## nickel niobium oxide (NiNbO4) (I41md, No. 109), (110) surface plane, film thickness 9.3 Å
PBEsol+DMFT results
calculated band gap Eg: 0.0 eV

## ordered Hf0.2Zr0.7Ti0.1Zn (I4mm, No. 107)
HSE06 results
calculated band gap Eg: 0.0 eV

## tantalum tungsten carbide (Ta3WC4) (C2/m, No. 12)
v2-sregTM results
calculated band gap Eg: 0.0 eV

## indium vanadium oxide (In2V2O7) (C2/m, No. 12)
HSE06 results
calculated band gap Eg: 0.9 eV

## CsRb4Br5 (I4/mmm)
HSE06 results
calculated band gap Eg: 5.4 eV

## intermetallic V2WCr3(100) surface (Cmmm, No. 65), film thickness 6.2 Å
HSE06 results
calculated band gap Eg: 0.0 eV

## scandium hafnium phosphide (ScHfP2) (R-3m, No. 166), (10-10) surface plane, film thickness 4.2 Å
HSE06 results
calculated band gap Eg: 0.0 eV

## ordered PbSnS1.5Se0.5(110) surface (P4mm, No. 99), film thickness 5.9 Å
PBEsol results
calculated band gap Eg: 1.2 eV

## hexagonal SrNiO3 (P63/mmc)
HISS+SOC results
calculated band gap Eg: 3.9 eV

## Co3Si2Ge (P-3m1)
mBEEF results
calculated band gap Eg: 0.0 eV

## NaAsS2 (C2/c), (001) surface, 13.7 Å film
PBEsol results
calculated band gap Eg: 0.9 eV
lab value: bulk NaAsS2 (P21/c): band gap = 2.23 eV

## SnWS2Se2 (Cm, No. 8), isolated sheet, N = 3 layers
HSE06 results
calculated band gap Eg: 0.0 eV

## potassium barium mercury antimonide (KBaHgSb) (F-43m, No. 216), (110) surface plane, film thickness 14.4 Å
TM results
calculated band gap Eg: 0.7 eV

## YCo2Si2 (I4/mmm), (100) surface, 9.6 Å film
HSE06 results
calculated band gap Eg: 0.0 eV

## InGa3V4O16 (C2)
HSE06 results
calculated band gap Eg: 3.0 eV

## titanium cobalt germanide (TiCoGe), (10-10) slab, about 10 Å thick, orientation given in the ordered crystal's axes, with molybdenum in place of the outermost cobalt
PBEsol results
calculated band gap Eg: 0.0 eV

## ordered CsMg0.5Cd0.5As (P-4m2, No. 115)
HSE06 results
calculated band gap Eg: 1.3 eV

## magnesium scandium gold silicide (MgScAu2Si2) (P-6m2, No. 187)
HSE06 results
calculated band gap Eg: 0.0 eV

## Ca3STe2 (P63/mmc), (10-10) surface, 11.0 Å film
HSE06 results
remark: doubtful: the cells may differ in a second way, such as a distortion that only some of them made, so their differences needn't come from the stated change
calculated band gap Eg: 1.1 eV

## ordered Mg0.5Zn0.5Se(100) surface (Pmn21, No. 31), film thickness 4.1 Å
HSEsol results
calculated band gap Eg: 3.7 eV

## TiZr2SiO8 (Pm, No. 6)
WC results
calculated band gap Eg: 2.6 eV

## chromium rhodium telluride (CrRh2Te4) (C2/m, No. 12), (001) surface plane, film thickness 5.9 Å
HSE06 results
calculated band gap Eg: 0.0 eV

## intermetallic Y2PtAl(110) surface (P4/mmm, No. 123), film thickness 12.5 Å
r²SCAN results
calculated band gap Eg: 0.0 eV

## intermetallic Ta2NbW2Mo4(100) surface (C2/m, No. 12), film thickness 19.3 Å
r²SCAN results
calculated band gap Eg: 0.0 eV